Calculated properties

formula; symmetry; case; method; remark; result; experimental value
InS; Pnnm; Ca incorporated on the In sublattice (Ca(In)), 1 out of 16; r2SCAN+D3(BJ)-ATM; doubtful: it relaxed to a cell whose proportions differ from the given one's by over 8%; "theoretical maximum bandgap in the neighbourhood of the Fermi energy 0.479 eV; theoretical highest occupied to lowest unoccupied eigenvalue gap 0.479 eV"; undoped InS (β, orthorhombic, Pnnm): band gap 2.07 eV (indirect)
BeLa3LuS7; P63; Sb incorporated on the S sublattice (Sb(S)) (site 1 of 3), 1 out of 14; HSE; -; "theoretical maximum bandgap in the neighbourhood of the Fermi energy 0.979 eV; theoretical highest occupied to lowest unoccupied eigenvalue gap 0.000 eV; total magnetic moment per cell 1 Bohr magnetons; maximum local spin moment 0.471 Bohr magnetons"; -
H3CuZnO3Cl; P21/m; neutral O vacancy defect (v(O)) (site 1 of 2), 36-atom supercell; MS1; -; "theoretical maximum bandgap in the neighbourhood of the Fermi energy 1.322 eV; theoretical highest occupied to lowest unoccupied eigenvalue gap 1.313 eV"; -
Ag2InAsTe4; I-4; -; HSE; -; "theoretical maximum bandgap in the neighbourhood of the Fermi energy 1.069 eV; theoretical highest occupied to lowest unoccupied eigenvalue gap 1.069 eV"; -
Ge2SSe; -; neutral Se vacancy in a sheet, 32-atom cell; EV93; -; "theoretical maximum bandgap in the neighbourhood of the Fermi energy 0.808 eV; theoretical highest occupied to lowest unoccupied eigenvalue gap 0.808 eV"; -
monoclinic Ga2S3; -; Pb incorporated on the Ga sublattice (Pb(Ga)) (site 2 of 2), 1 out of 12; r2SCAN+rVV10; -; "theoretical maximum bandgap in the neighbourhood of the Fermi energy 1.353 eV; theoretical highest occupied to lowest unoccupied eigenvalue gap 0.291 eV"; undoped Ga2S3 (monoclinic, Cc): band gap 3.05 eV (single crystal, 300 K, thermoreflectance)
tetragonal SiS2; I-42d; -; HSE; -; "theoretical maximum bandgap in the neighbourhood of the Fermi energy 4.202 eV; theoretical highest occupied to lowest unoccupied eigenvalue gap 4.202 eV"; -
Pb2CdSSe2; Imm2; neutral Pb vacancy defect (v(Pb)) (site 1 of 2), 30-atom supercell; r²SCAN; -; "theoretical maximum bandgap in the neighbourhood of the Fermi energy 1.056 eV; theoretical highest occupied to lowest unoccupied eigenvalue gap 0.000 eV"; -
In3Al3PAs5; R3; neutral Al interstitial, 24-atom cell; HSE; -; "theoretical maximum bandgap in the neighbourhood of the Fermi energy 0.751 eV; theoretical highest occupied to lowest unoccupied eigenvalue gap 0.000 eV"; -
K2Li2SSe; P4mm; As substituting for S, 1 in 4; HISS; -; "theoretical maximum bandgap in the neighbourhood of the Fermi energy 1.744 eV; theoretical highest occupied to lowest unoccupied eigenvalue gap 1.235 eV; total magnetic moment per cell 1 Bohr magnetons; maximum local spin moment 0.482 Bohr magnetons"; -
scheelite-type YVO4; -; -; SCAN+rVV10; -; "theoretical maximum bandgap in the neighbourhood of the Fermi energy 3.104 eV; theoretical highest occupied to lowest unoccupied eigenvalue gap 3.104 eV"; YVO4 (zircon, I41/amd): band gap 3.8 eV (single crystal, optical absorption and reflectance)
K3InP2; Ibam; -; HSE; -; "theoretical maximum bandgap in the neighbourhood of the Fermi energy 1.500 eV; theoretical highest occupied to lowest unoccupied eigenvalue gap 1.500 eV"; -
ScAu3O6; P-1; Pb incorporated on the Au sublattice (Pb(Au)) (site 2 of 3), dopant: Pb, 4.76%; HISS; doubtful; theoretical maximum bandgap in the neighbourhood of the Fermi energy 1.584 eV; -
Na3BS3; C2/c; P incorporated on the S sublattice (P(S)) (site 2 of 2), 1 out of 12; HLE16; -; "theoretical maximum bandgap in the neighbourhood of the Fermi energy 1.627 eV; theoretical highest occupied to lowest unoccupied eigenvalue gap 1.627 eV"; -
Sn2Se3; Cc; neutral H interstitial, 30-atom cell; r²SCAN; -; "theoretical maximum bandgap in the neighbourhood of the Fermi energy 0.831 eV; theoretical highest occupied to lowest unoccupied eigenvalue gap 0.000 eV"; -
TlSe-type KInS2; -; Cd incorporated on the In sublattice (Cd(In)), 1 out of 8; PBEsol+D3(BJ); -; "theoretical maximum bandgap in the neighbourhood of the Fermi energy 2.080 eV; theoretical highest occupied to lowest unoccupied eigenvalue gap 0.000 eV"; -